Simulation summary

* Ba$_4$NiAgO$_8$ (space group Cmmm, no. 65): r²SCAN volume 15.4 Å³/atom
* Cd$_2$Be$_3$S$_3$Se$_2$ (space group Imm2, no. 44): r²SCAN volume 19.5 Å³/atom
* C$_{10}$H$_2$Cl$_2$O$_2$S$_2$ (space group P2$_1$/c, no. 14), at 4 GPa: rVV10 volume 11.8 Å³/atom; vs lab value: C10H2Cl2O2S2 (P21/c) at ambient pressure: volume 14.55 Å³/atom (100 K, diffraction)
* La3Pd4Cd4 (space group Immm): GGA-PBEsol volume 22.3 Å³/atom
* ZrTiSi (space group P$\bar{6}$2m, no. 189): DFT-LDA volume 16.7 Å³/atom
* TaNb2Ni2Al7 (space group Cm), +3% uniaxial strain along [010]: r²SCAN volume 15.2 Å³/atom
* Hg$_2$Cd$_3$S$_3$Se$_2$ (space group R3m, no. 160): PET-OMat-S (machine-learned potential) volume 28.0 Å³/atom
* Bi4As4Se8TeS3 (space group Pm): rev-vdW-DF2 volume 25.7 Å³/atom
* Rb3VSeTe3 (space group R3m): DFT-LDA volume 36.1 Å³/atom
* LaY3Si4 (space group Cm), Cm order with 39% unlike pairs: GGA-PBEsol volume 22.0 Å³/atom
* Cu2InAlSSe3 (space group P1): r²SCAN volume 22.2 Å³/atom
* Ir$_7$Sn (space group Fm$\bar{3}$m, no. 225): OFR2 volume 14.7 Å³/atom
* ordered W$_{1.5}$Mo$_{1.5}$Pt (space group P$\bar{4}$m2, no. 115), +2.4% biaxial strain in the (001) plane: PET-OMat-S (machine-learned potential) volume 15.9 Å³/atom
* TiB4 (space group Immm): GGA-PBEsol volume 8.4 Å³/atom
* IrAsTe (space group Pca2$_1$, no. 29), -1.5% uniaxial strain along [010]: GGA-PBEsol volume 19.4 Å³/atom
* rubidium tetrafluoroaurate (RbAuF$_4$) (space group P4/mmm, no. 123), at 10 GPa: GGA-PBEsol volume 16.6 Å³/atom; vs lab value: RbAuF4 (I4/mcm) at ambient pressure: volume 18.86 Å³/atom (diffraction)